{"formula": "rhombohedral KLiSe6At2", "sg": "R3, #146", "xc": "PET-MAD-S 1.6 (machine-learned potential)", "energy of formation [eV/atom]": -0.32}
{"formula": "rhombohedral In3GaP3Sb", "sg": "R3m, #160", "case": "on the lattice of In3GaAs3Sb", "xc": "r2SCAN", "mean distance to the nearest neighbour [Å]": 2.579, "mean distance from the P site to its 4 nearest neighbours [Å]": 2.619}
{"formula": "orthorhombic silicon diselenide", "sg": "Ibam, #72", "case": "at 4 GPa", "xc": "SevenNet-l3i5+D3(BJ) (machine-learned potential)", "remark": "doubtful: it relaxed to a cell whose proportions differ from the given one's by over 8%", "volume [Å³/atom]": 22.6, "expt.": "SiSe2 (Ibam) at ambient pressure: volume = 28.28 Å³/atom (diffraction)"}
{"formula": "cubic Mo6RuCo", "sg": "Pm-3, #200", "case": "on the lattice of V6RuCo", "xc": "r²SCAN+rVV10", "remark": "doubtful", "density of states within about 0.2 eV of the Fermi level [states/eV per atom]": 1.088}
{"formula": "tetragonal HfZr2GeO8", "sg": "P-42m, #111", "xc": "HSE06", "theoretical smallest direct gap [eV]": 5.613}
{"formula": "trigonal Ti2NbAl9", "sg": "P-3m1, #164", "xc": "PBEsol", "volume [Å³/atom]": 15.5}
{"formula": "monoclinic CuCdAlTe3", "sg": "Cm, #8", "xc": "WC", "volume [Å³/atom]": 29.3}
{"formula": "orthorhombic CdHgZn3Se5", "sg": "Imm2, #44", "xc": "PBEsol", "theoretical band gap [eV]": 0.42}